Compound, Symmetry, System, Method, Result, lab value
copper zinc sulfide (CuZnS2), Pmc2_1, uniaxial [100] strain of -2.25%, GGA-PBE, "density of states within about 0.2 eV of the Fermi level 0.633 states/eV per atom; energy relative to the unstrained cell 1.940 meV/atom; uniaxial stress, positive in tension -1.468 GPa", -
molybdenum scandium nitride (Mo3ScN), Pm-3m, pressure: 1.5 GPa, WC, density of states within about 0.2 eV of the Fermi level 0.989 states/eV per atom, -
tungsten molybdenum nitride (WMoN2), P6_3/mmc, -0.75% isotropic strain within the (0001) plane, GGA-PBEsol, density of states within about 0.2 eV of the Fermi level 0.354 states/eV per atom, -
TaCu, C2/m, -1% uniaxial strain along [100], GGA-PBEsol, "density of states within about 0.2 eV of the Fermi level 0.752 states/eV per atom; energy relative to the unstrained cell 0.315 meV/atom; uniaxial stress, positive in tension -0.812 GPa", -
fluorite-type nickel disilicide, -, "ε = +3% along [001], all other strain components zero", LDA, "density of states within about 0.2 eV of the Fermi level 0.296 states/eV per atom; mean Fermi velocity 6.756 10⁵ m/s; energy relative to the unstrained cell 7.212 meV/atom; uniaxial stress, positive in tension 5.971 GPa", -
CrPbO4, Cmmm, on the lattice of CrSnO4, GGA-PBEsol, density of states within about 0.2 eV of the Fermi level 0.423 states/eV per atom; spin polarisation near the Fermi level 99.27 %; largest spin moment on one atom 1.942 μB, -
zirconium aluminum carbide (Zr5Al2C3), R-3m, -4.5% isotropic strain within the (0001) plane, vdW-DF-cx, density of states within about 0.2 eV of the Fermi level 0.397 states/eV per atom, -
beta′-AgZn, -, -1% isotropic strain within the (001) plane, GGA-PBEsol, density of states within about 0.2 eV of the Fermi level 0.243 states/eV per atom; mean Fermi velocity 14.13 10⁵ m/s, -
hafnium niobium carbide (Hf2Nb3C5), R-3m, -, r2SCAN+rVV10, density of states within about 0.2 eV of the Fermi level 0.283 states/eV per atom, -
HgZnAl6, P4/mmm, -1.2% biaxial strain in the (110) plane, GGA-PBEsol, "density of states within about 0.2 eV of the Fermi level 0.365 states/eV per atom; mean in-plane stress, positive in tension -1.803 GPa", -
iridium nickel silicide (IrNi3Si2), P-3m1, -, GGA-PBE, density of states within about 0.2 eV of the Fermi level 0.408 states/eV per atom, -
intermetallic Fe3Sn, Fm-3m, -, LAK, density of states within about 0.2 eV of the Fermi level 0.814 states/eV per atom; mean Fermi velocity 3.419 10⁵ m/s; spin polarisation near the Fermi level -64.89 %; largest spin moment on one atom 2.815 μB, "Fe3Sn (P63/mmc): ordered moment = 2.2 μB (for Fe, saturation magnetisation)"
intermetallic HfIn, Pnma, -, GGA-PBEsol, density of states within about 0.2 eV of the Fermi level 0.600 states/eV per atom, -
HfTi3Si3Ge, Pm, -, revPBE, density of states within about 0.2 eV of the Fermi level 0.304 states/eV per atom, -
intermetallic IrCoAl2, P4/mmm, uniaxial [110] strain of +2%, LDA, density of states within about 0.2 eV of the Fermi level 0.385 states/eV per atom; mean Fermi velocity 3.318 10⁵ m/s; largest spin moment on one atom 0.000 μB, -
cobalt nickel silicide (CoNi2Si6), Immm, uniaxial [010] strain of +1%, r²SCAN, "density of states within about 0.2 eV of the Fermi level 0.126 states/eV per atom; energy relative to the unstrained cell 0.420 meV/atom; uniaxial stress, positive in tension 1.246 GPa", -